Computed values

HSE06 run on cesium borohydride(0 0 1) slab in F-43m, 3.6 Å thick finished: surface energy = 0.09 J/m²
LDA run on 21R-SiC in R3m, Bi substituting for Si (site 2 of 7), 4.76% Bi (remark: doubtful) finished: calculated widest gap near the Fermi level = 1.478 eV; vs measured: undoped SiC (21R, R3m): band gap = 2.86 eV (4.2 K, indirect, exciton gap (exciton binding energy not added))
r2SCAN run on ZrHf6CN6 in Cm, S_N (site 2 of 6), 1 of 18 replaced finished: lattice constant a = 5.616 Å, lattice constant b = 3.243 Å, lattice constant c = 18.63 Å, mean distance from the doped site to its 6 nearest neighbours = 2.496 Å, change in volume per atom = 2.293 %
r2SCAN run on Ru3Sr2O8(1 1 0) slab in C2/m, 5.4 Å thick finished: surface energy = 0.94 J/m²
SevenNet-0 (machine-learned potential) run on SnNiBaGe2 in I4mm finished: shear modulus (Hill average) = 17.30 GPa, Young's modulus (Hill average) = 47.38 GPa, elastic constant C11 = 82.38 GPa, elastic constant C12 = 54.62 GPa, elastic constant C13 = 48.52 GPa, elastic constant C33 = 76.96 GPa
optB86b-vdW run on RhNi4CuAl6 in Amm2 finished: density of states within about 0.4 eV of the Fermi level = 0.386 states/eV per atom
rMGGAC run on lithium chloride(11-20) slab in P63/mmc, 10.6 Å thick finished: calculated band gap = 7.58 eV; vs measured: bulk LiCl (rock-salt, Fm-3m): band gap = 9.5 eV (approximate)
N12 run on Sr3AsP in P3m1 (remark: doubtful: it includes the strain energy of another functional's geometry) finished: energy of mixing from Sr3P2 and Sr3As2 in the P-3m1 structure = 5.007 meV/atom
PBEsol+DMFT run on MnTaGe in P-62m finished: largest lasting moment of a d shell in the paramagnet = 1.058 μB, largest instantaneous moment of a d shell = 2.214 μB, mass enhancement of the quasiparticles = 2.356
r2SCAN run on Pd7Cu in Fm-3m, neutral Pd vacancy (next to 2 Cu and 10 Pd), 32-atom cell finished: mean outward shift of the defect site's first shell of neighbours = -0.048 Å, largest shift of a host atom = 0.064 Å
LDA+U run on CoTeI in C2/m, two-dimensional (2D) nanosheet, number of layers: 2 finished: electron affinity = 4.44 eV
r2SCAN run on magnesium sulfide in P63mc finished: volume = 22.6 Å³ per atom; vs measured: MgS (Fm-3m): volume = 17.61 Å³/atom (diffraction)